CdAs (P4$_2$/mnm), gap: HSE06, wavelength: 589, thickness: 500 | r²SCAN+rVV10 with independent particles and HSE06's gap, at long wavelengths | long-wavelength refractive index (IPA) 3.78 | zero-frequency birefringence at the independent-particle level 0.260
Cu$_5$BSe$_4$ (I$\bar{4}$2m) | r2SCAN | atomic volume 16.5 Å³/atom
Th$_2$AgAuIn$_2$ (P6$_3$mc), temperature: 1200 | PET-MAD, by classical dynamics at 300 K | linear CTE at 300 K (MD, universal potential) 9.0 ppm/°C
Rb$_2$PuCl$_5$ (Pnma) | r²SCAN+rVV10 | atomic volume 29.0 Å³/atom; vs experiment: volume = 29.81 Å³/atom (diffraction)
Li$_2$BaAs$_2$ (I4/mmm) | r²SCAN+rVV10 | net spin moment 0.00 μB/atom
Mn$_2$RuPt$_3$Zn$_2$ (P4/mmm) | r2SCAN | atomic volume 14.3 Å³/atom
CsRbS (F$\bar{4}$3m) | PBE | atomic volume 43.3 Å³/atom
Bi$_2$SnS$_5$ (Pbam) | HSE06 | theoretical smallest valence-to-conduction band separation at the same k-point 0.72 eV
EuMg$_2$Si$_2$ (P4/mmm) | r2SCAN | net spin moment 0.00 μB/atom
FeCoP (Pnma) | PBE | formation energy -0.56 eV per atom
SrGdMo2O6 (P21) | r²SCAN+U | formation energy -2.76 eV per atom
Sc$_3$Cu$_3$Sb$_4$ (I$\bar{4}$3d) | r²SCAN+rVV10 | net spin moment 0.00 μB/atom